Computed values

We ran SevenNet-0 (machine-learned potential) on MgCd2Zn5Te8 in P3m1 and found that its shear modulus (Hill average) is 13.01 GPa, its Young's modulus (Hill average) is 35.20 GPa, its elastic constant C11 is 57.91 GPa, its elastic constant C12 is 33.21 GPa, its elastic constant C13 is 27.23 GPa and its elastic constant C33 is 68.72 GPa.
Experimentally, SnO2 (P42/mnm) has a shear modulus of 98 GPa (polycrystal, 293 K) and a Young's modulus of 236 GPa (298 K). When columbite-type SnO2 is calculated with rigid-ion Morse (force field), the shear modulus (Hill average) is 110.5 GPa, the Young's modulus (Hill average) is 281.7 GPa and the energy relative to the rutile structure is 21.98 meV/atom.
When Pb5SSe4 in Immm, #71 is calculated with PET-MAD-S 1.6 (machine-learned potential), the shear modulus (Hill average) is 22.92 GPa, the Young's modulus (Hill average) is 59.47 GPa, the Poisson's ratio (Hill average) is 0.298, the longitudinal speed of sound in a polycrystal is 3.169 km/s, the transverse speed of sound in a polycrystal is 1.701 km/s and the elastic Debye temperature is 184.0 K.
We ran SevenNet-0+D3(BJ) (machine-learned potential) on β-MgCl2 in P-3m1 and found that its shear modulus (Hill average) is 11.71 GPa, its Young's modulus (Hill average) is 29.26 GPa, its elastic constant C11 is 65.67 GPa, its elastic constant C12 is 16.53 GPa, its elastic constant C13 is 4.62 GPa and its elastic constant C33 is 21.56 GPa.
When Co3Cu4 in R-3m, #166 is calculated with PET-OMat-S (machine-learned potential), the shear modulus (Hill average) is 66.56 GPa, the Young's modulus (Hill average) is 175.8 GPa, the elastic constant C11 is 291.5 GPa, the elastic constant C12 is 130.8 GPa, the elastic constant C13 is 85.64 GPa and the elastic constant C33 is 283.9 GPa.
We ran MACE-MPA-0 (machine-learned potential) on MoTiV2O8 in Cm and found that its shear modulus (Hill average) is 45.06 GPa and its Young's modulus (Hill average) is 122.1 GPa.
When CsBr (Pm-3m) is measured, the shear modulus is 8.8 GPa, the Young's modulus is 22.4 GPa (polycrystal, 293 K, Hill average computed from single-crystal elastic constants), the C11 is 31 GPa (single crystal, 293 K, ultrasonic), the C12 is 8.4 GPa (single crystal, 293 K, ultrasonic) and the C44 is 7.5 GPa (single crystal, 293 K, ultrasonic). We ran DFT-PBEsol on B2 CsBr and found that its shear modulus (Hill average) is 9.48 GPa, its Young's modulus (Hill average) is 23.71 GPa, its elastic constant C11 is 31.14 GPa, its elastic constant C12 is 8.17 GPa and its elastic constant C44 is 8.34 GPa.
In the lab, NbP (I41md) shows a C11 of 350 GPa (tetragonal non-centrosymmetric, single crystal, 77 K, ultrasound pulse-echo) and a C33 of 280 GPa (tetragonal, 1.8 K, ultrasound pulse-echo with density). When NbP in I41md is calculated with LAK, the shear modulus (Hill average) is 103.4 GPa, the Young's modulus (Hill average) is 260.5 GPa, the elastic constant C11 is 326.4 GPa, the elastic constant C12 is 136.6 GPa, the elastic constant C13 is 113.9 GPa and the elastic constant C33 is 260.5 GPa.
We ran MACE-MPA-0 (machine-learned potential) on MgHg2ZnSe4 in Pmm2, #25 and found that its shear modulus (Hill average) is 15.58 GPa, its Young's modulus (Hill average) is 41.79 GPa, its Poisson's ratio (Hill average) is 0.341, its longitudinal speed of sound in a polycrystal is 3.291 km/s, its transverse speed of sound in a polycrystal is 1.618 km/s and its elastic Debye temperature is 177.8 K.
We ran MACE-MPA-0 (machine-learned potential) on Li6CS in P-6m2, #187 and found that its shear modulus (Hill average) is 19.21 GPa, its Young's modulus (Hill average) is 50.41 GPa, its elastic constant C11 is 70.89 GPa, its elastic constant C12 is 52.32 GPa, its elastic constant C13 is 10.29 GPa and its elastic constant C33 is 115.2 GPa.
We ran EAM (force field) on Ti2MoCo in P4/mmm, #123 and found that its shear modulus (Hill average) is 57.80 GPa, its Young's modulus (Hill average) is 152.7 GPa, its elastic constant C11 is 196.2 GPa, its elastic constant C12 is 114.7 GPa, its elastic constant C13 is 123.7 GPa and its elastic constant C33 is 168.0 GPa.
When Mg3Hg in Pm-3m, #221 (on the lattice of Mg3In) is calculated with PET-OMat-S (machine-learned potential), the shear modulus (Hill average) is 10.08 GPa, the Young's modulus (Hill average) is 27.08 GPa, the elastic constant C11 is 35.35 GPa, the elastic constant C12 is 25.53 GPa, the elastic constant C44 is 16.25 GPa and the Poisson's ratio (Hill average) is 0.343.
We ran MACE-MPA-0+D3(BJ) (machine-learned potential) on MgSc2SiO6 in P-6m2, #187 and found that its shear modulus (Hill average) is 47.74 GPa, its Young's modulus (Hill average) is 131.2 GPa, its elastic constant C11 is 218.7 GPa, its elastic constant C12 is 189.0 GPa, its elastic constant C13 is 122.2 GPa and its elastic constant C33 is 267.0 GPa.
We ran PET-MAD-S 1.6 (machine-learned potential) on InGa2B3N6 in P3m1, #156 and found that its shear modulus (Hill average) is 64.22 GPa, its Young's modulus (Hill average) is 176.1 GPa, its elastic constant C11 is 274.5 GPa, its elastic constant C12 is 226.2 GPa, its elastic constant C13 is 107.2 GPa and its elastic constant C33 is 665.7 GPa.
We ran PET-OMat-S (machine-learned potential) on Li3FeN2 in Ibam, #72 and found that its shear modulus (Hill average) is 67.15 GPa, its Young's modulus (Hill average) is 163.1 GPa, its Poisson's ratio (Hill average) is 0.214, its longitudinal speed of sound in a polycrystal is 7.598 km/s, its transverse speed of sound in a polycrystal is 4.582 km/s and its elastic Debye temperature is 723.6 K.
When NaCl-type YBi is calculated with CHGNet 0.3.0 (machine-learned potential), the shear modulus (Hill average) is 12.78 GPa, the Young's modulus (Hill average) is 35.15 GPa, the elastic constant C11 is 67.73 GPa, the elastic constant C12 is 36.36 GPa, the elastic constant C44 is 11.14 GPa and the Poisson's ratio (Hill average) is 0.375.
We ran PET-MAD-S 1.6 (machine-learned potential) on Cu6TaNbTe8 in P-42m, #111 and found that its shear modulus (Hill average) is 19.22 GPa, its Young's modulus (Hill average) is 48.50 GPa, its elastic constant C11 is 62.77 GPa, its elastic constant C12 is 19.13 GPa, its elastic constant C13 is 19.39 GPa and its elastic constant C33 is 64.04 GPa.
When WSe3 in P21/c, #14 is calculated with PET-OMAD-S (machine-learned potential), the shear modulus (Hill average) is 25.04 GPa, the Young's modulus (Hill average) is 65.59 GPa, the Poisson's ratio (Hill average) is 0.309, the longitudinal speed of sound in a polycrystal is 3.388 km/s, the transverse speed of sound in a polycrystal is 1.779 km/s and the elastic Debye temperature is 211.2 K.
We ran PET-OMAD-S (machine-learned potential) on GeSi11 in C2, #5 and found that its shear modulus (Hill average) is 49.90 GPa, its Young's modulus (Hill average) is 125.4 GPa, its Poisson's ratio (Hill average) is 0.257, its Vickers hardness (empirical estimate) is 7.534 GPa, its longitudinal speed of sound in a polycrystal is 7.644 km/s and its transverse speed of sound in a polycrystal is 4.372 km/s.
We ran MACE-MPA-0 (machine-learned potential) on Sr2RuNbO6 in P4/mmm and found that its shear modulus (Hill average) is 64.61 GPa, its Young's modulus (Hill average) is 169.9 GPa, its elastic constant C11 is 270.5 GPa, its elastic constant C12 is 101.5 GPa, its elastic constant C13 is 102.3 GPa and its elastic constant C33 is 228.2 GPa.
When MnFeNi6 in P4/mmm, #123 is calculated with MACE-MPA-0 (machine-learned potential), the shear modulus (Hill average) is 99.37 GPa, the Young's modulus (Hill average) is 255.3 GPa, the elastic constant C11 is 289.1 GPa, the elastic constant C12 is 150.9 GPa, the elastic constant C13 is 153.2 GPa and the elastic constant C33 is 282.4 GPa.
We ran MACE-MPA-0 (machine-learned potential) on RuCo3Cu2 in Pmmm, #47 and found that its shear modulus (Hill average) is 77.09 GPa, its Young's modulus (Hill average) is 204.4 GPa, its Poisson's ratio (Hill average) is 0.326, its longitudinal speed of sound in a polycrystal is 5.622 km/s, its transverse speed of sound in a polycrystal is 2.856 km/s and its elastic Debye temperature is 417.9 K.
When Pb2HfZrO6 in R3m, #160 is calculated with SevenNet-l3i5+D3(BJ) (machine-learned potential), the shear modulus (Hill average) is 56.61 GPa, the Young's modulus (Hill average) is 148.2 GPa, the elastic constant C11 is 228.5 GPa, the elastic constant C12 is 95.17 GPa, the elastic constant C13 is 83.98 GPa and the elastic constant C33 is 186.8 GPa.
We ran DFT-PBEsol on PbSnHf2O6 in P4/mmm, #123 and found that its shear modulus (Hill average) is 86.11 GPa, its Young's modulus (Hill average) is 222.2 GPa, its elastic constant C11 is 347.6 GPa, its elastic constant C12 is 91.26 GPa and its elastic constant C13 is 90.81 GPa.
We ran DFT-PBEsol on CaH2 in Fm-3m, #225 and found that its shear modulus (Hill average) is 32.64 GPa, its Young's modulus (Hill average) is 79.33 GPa, its elastic constant C11 is 94.78 GPa, its elastic constant C12 is 22.30 GPa and its elastic constant C44 is 30.43 GPa.
We ran SevenNet-l3i5 (machine-learned potential) on Cu2In2S3Se in C2, #5 and found that its shear modulus (Hill average) is 20.26 GPa, its Young's modulus (Hill average) is 54.79 GPa, its Poisson's ratio (Hill average) is 0.352, its longitudinal speed of sound in a polycrystal is 4.262 km/s, its transverse speed of sound in a polycrystal is 2.036 km/s and its elastic Debye temperature is 241.2 K.
When ScCdInO4 in R3m is calculated with SevenNet-0 (machine-learned potential), the shear modulus (Hill average) is 34.02 GPa, the Young's modulus (Hill average) is 94.13 GPa, the elastic constant C11 is 196.4 GPa, the elastic constant C12 is 129.3 GPa, the elastic constant C13 is 90.27 GPa and the elastic constant C33 is 202.8 GPa.
When PbAl2TiO6 in P4/mmm, #123 is calculated with DFT-PBE, the shear modulus (Hill average) is 107.7 GPa, the Young's modulus (Hill average) is 270.4 GPa, the elastic constant C11 is 314.1 GPa, the elastic constant C12 is 152.9 GPa and the elastic constant C13 is 103.8 GPa.
In experiments on BaSnO3 (Pm-3m), the shear modulus is 99.9 GPa (cubic, ceramic), the Young's modulus is 244 GPa (powder, ultrasonic pulse-echo) and the Poisson's ratio is 0.221 (polycrystal, 95% dense, ultrasonic pulse-echo). When cubic BaSnO3 in Pm-3m, #221 is calculated with rigid-ion Morse (force field), the shear modulus (Hill average) is 92.23 GPa, the Young's modulus (Hill average) is 230.7 GPa, the elastic constant C11 is 267.3 GPa, the elastic constant C12 is 97.52 GPa, the elastic constant C44 is 97.49 GPa and the Poisson's ratio (Hill average) is 0.251.
We ran MACE-MPA-0 (machine-learned potential) on YGaO3 in R3c, #161 and found that its shear modulus (Hill average) is 61.40 GPa, its Young's modulus (Hill average) is 157.7 GPa, its elastic constant C11 is 278.6 GPa, its elastic constant C12 is 140.1 GPa, its elastic constant C13 is 67.88 GPa and its elastic constant C33 is 121.2 GPa.
We ran PET-OMat-S (machine-learned potential) on Hg3SSeTe in Imm2 and found that its shear modulus (Hill average) is 14.19 GPa, its Young's modulus (Hill average) is 38.10 GPa, its Poisson's ratio (Hill average) is 0.343, its longitudinal speed of sound in a polycrystal is 2.831 km/s, its transverse speed of sound in a polycrystal is 1.385 km/s and its elastic Debye temperature is 146.7 K.
When NaMg4LaAs4 in P2/m, #10 is calculated with PET-OMat-S+D3(BJ) (machine-learned potential), the shear modulus (Hill average) is 34.17 GPa and the Young's modulus (Hill average) is 84.19 GPa.